{"formula": "calcium iron rhodium phosphide (CaFeRhP2)", "sg": "C2, #5", "xc": "PET-OMat-S (machine-learned potential)", "formation energy per atom [eV per atom]": -0.91}
{"formula": "D019 Ir3Mo", "xc": "WC", "theoretical bandgap [eV]": 0.00}
{"formula": "Cd3Se2Te", "sg": "P2/m, #10", "xc": "r²SCAN", "mean Cd-site bond distance (CN = 6) [Å]": 2.923}
{"formula": "Ti2AgAl3 intermetallic", "sg": "P63/mmc, #194", "xc": "GAM", "net magnetization [μB/atom]": 0.12}
{"formula": "cesium lithium zirconium fluoride (CsLiZrF6)", "sg": "P312, #149", "case": "-1.5% biaxial strain in the (0001) plane", "xc": "HSE06", "theoretical bandgap [eV]": 9.19}
{"formula": "CuZnHgBSe4", "sg": "I-4", "case": "+1% uniaxial strain along [100]", "xc": "r²SCAN", "reciprocal of the direction-averaged inverse hole effective mass [m₀]": 0.291, "E_strain [meV/atom]": 0.380, "stress along the uniaxial loading direction (positive for tension) [GPa]": 0.607}
{"formula": "ordered Sn0.4375Ge0.4375Si0.125", "sg": "P3m1, #156", "xc": "PBEsol", "mean atomic volume [Å^3/atom]": 27.4}
{"formula": "AgBr2Cl2Tl", "sg": "Cm, #8", "xc": "HSE06+D3", "conduction-band effective mass [m₀]": 0.47}
{"formula": "silver bismuth sulfide (AgBiS2)", "sg": "R-3m, #166", "xc": "PBEsol+D3", "remark": "doubtful: it includes the strain energy of another functional's geometry", "formation energy per atom [eV per atom]": -0.39, "experiment": "AgBiS2 (phase not stated): formation enthalpy = -118.6 kJ/mol (298 K, EMF)"}
{"formula": "ordered La2Y2Sn0.5Ge1.5S", "sg": "Amm2, #38", "xc": "PBEsol", "density of states N(E) averaged over approximately E_F ± 0.4 eV [states/eV per atom]": 0.686}
{"formula": "Al3BP4", "sg": "Amm2, #38", "xc": "MVS", "reciprocal of the direction-averaged inverse hole effective mass [m₀]": 0.357}
{"formula": "BeCaHP", "sg": "P3m1, #156", "xc": "PBEsol", "remark": "without LO-TO splitting", "highest phonon wavenumber at q = 0 (without LO–TO splitting) [cm^-1]": 1387}
{"formula": "C9H9ClN2O2", "sg": "P-1, #2", "case": "+0.8% biaxial strain in the (001) plane", "xc": "r²SCAN+D3(BJ)", "mean atomic volume [Å^3/atom]": 9.7, "experiment": "unstrained C9H9ClN2O2 (P-1): volume = 10.20 Å³/atom (298 K, diffraction)"}
{"formula": "calcium yttrium sulfide (Ca2YS3)", "sg": "P-3m1, #164", "xc": "PBEsol", "remark": "without LO-TO splitting", "highest phonon wavenumber at q = 0 (without LO–TO splitting) [cm^-1]": 307}
{"formula": "Hf4Fe3Pt intermetallic", "sg": "P4/mmm, #123", "xc": "r²SCAN", "remark": "without LO-TO splitting", "highest phonon wavenumber at q = 0 (without LO–TO splitting) [cm^-1]": 248}
{"formula": "CTe2", "sg": "Pa-3, #205", "xc": "HSEsol", "theoretical minimum direct band gap [eV]": 1.871}
{"formula": "Ti4CrCu3 intermetallic", "sg": "P4/mmm, #123", "xc": "PBEsol", "ρ [g/cm^3]": 6.486, "average distance from each atom to its closest neighbor [Å]": 2.609, "unit cell dimension a [Å]": 3.012, "c-axis lattice parameter [Å]": 12.25, "mean Cu-site bond distance (CN = 8) [Å]": 2.645}
{"formula": "Rb3CrTe4", "sg": "I-43m", "case": "-1.5% biaxial strain in the (001) plane, other dimensions held", "xc": "r²SCAN", "average distance from each atom to its closest neighbor [Å]": 2.904, "shortest Cr–neighbor distance in the first coordination shell [Å]": 2.525, "distance from chromium to the furthest atom in its first coordination sphere [Å]": 2.525}
{"formula": "C2H6Zn", "sg": "P21/c, #14", "case": "at 6 GPa", "xc": "HSE12s", "theoretical minimum direct band gap [eV]": 5.698, "reciprocal of the direction-averaged inverse hole effective mass [m₀]": 1.420}
{"formula": "NbAlCo intermetallic", "sg": "P63/mmc, #194", "xc": "AM05", "theoretical bandgap [eV]": 0.00}
{"formula": "Ag3F7Ge", "sg": "R3m, #160", "case": "on the lattice of Ag3TiF7", "xc": "r²SCANh", "theoretical minimum direct band gap [eV]": 2.273, "optical transition energy (median) [eV]": 11.15}
{"formula": "rubidium zinc bromide (RbZn2Br5)", "sg": "C2, #5", "xc": "WC", "conduction-band effective mass [m₀]": 0.33}
{"formula": "LaAu2Hg2 intermetallic", "sg": "I4/mmm, #139", "xc": "HSE06", "theoretical bandgap [eV]": 0.00}
{"formula": "BiCaPSr2", "sg": "P4/mmm, #123", "xc": "PBEsol", "remark": "without LO-TO splitting", "highest phonon wavenumber at q = 0 (without LO–TO splitting) [cm^-1]": 345}
{"formula": "europium zinc arsenide (Eu2ZnAs2)", "sg": "P63mc, #186", "xc": "PBE+U", "net magnetization [μB/atom]": 2.79}
{"formula": "Ti3Ga3Al2", "sg": "Pmmm", "xc": "PET-OMAD-S (machine-learned potential)", "remark": "without LO-TO splitting", "highest phonon wavenumber at q = 0 (without LO–TO splitting) [cm^-1]": 322}
{"formula": "calcium scandium oxide (CaSc2O4)", "sg": "Pnma, #62", "case": "+4.5% uniaxial strain along [010], other dimensions held", "xc": "r²SCAN", "reciprocal of the direction-averaged inverse hole effective mass [m₀]": 1.701, "stress along the uniaxial loading direction (positive for tension) [GPa]": 13.81}
{"formula": "Cl", "sg": "P21/c, #14", "xc": "SevenNet-l3i5+D3(BJ) (machine-learned potential)", "remark": "doubtful: it relaxed to a cell whose proportions differ from the given one's by over 8%", "G_Hill [GPa]": 2.90, "E_Hill [GPa]": 7.51, "Poisson's ratio ν_H in the Hill approximation": 0.297}
{"formula": "indium gallium magnesium sulfide (InGaMgS4)", "sg": "R3m, #160", "xc": "SevenNet-l3i5 (machine-learned potential)", "elastic constant C44 [GPa]": 22.03, "Poisson's ratio ν_H in the Hill approximation": 0.380, "longitudinal wave speed c_L in a polycrystal [km s⁻¹]": 4.935, "transverse wave speed c_T in a polycrystalline solid [km s⁻¹]": 2.173, "Debye temperature (elastic) [K]": 260.1}
{"formula": "ordered In0.375Ga0.625Se0.625S0.375", "sg": "P3m1, #156", "case": "-0.75% biaxial strain in the (0001) plane", "xc": "PET-OMat-S+D3(BJ) (machine-learned potential)", "mean atomic volume [Å^3/atom]": 24.8}
{"formula": "MnCu2Ga intermetallic", "sg": "F-43m, #216", "xc": "r²SCAN-L", "net magnetization [μB/atom]": 0.88}
{"formula": "SrTiIrAl intermetallic", "sg": "F-43m, #216", "xc": "N12", "remark": "without LO-TO splitting", "highest phonon wavenumber at q = 0 (without LO–TO splitting) [cm^-1]": 285}